{"compound": "calcite CaCO3", "space_group": "R-3c, No. 167", "measured": "volume = 12.26 Å³/atom (diffraction)", "method": "vdW-DF-cx", "mean atomic volume [Å^3/atom]": 12.2}
{"compound": "orthorhombic LaFeO3", "measured": "formation enthalpy = -1374 kJ/mol (298 K)", "method": "r²SCAN+U", "ΔHf [eV per atom]": -2.85}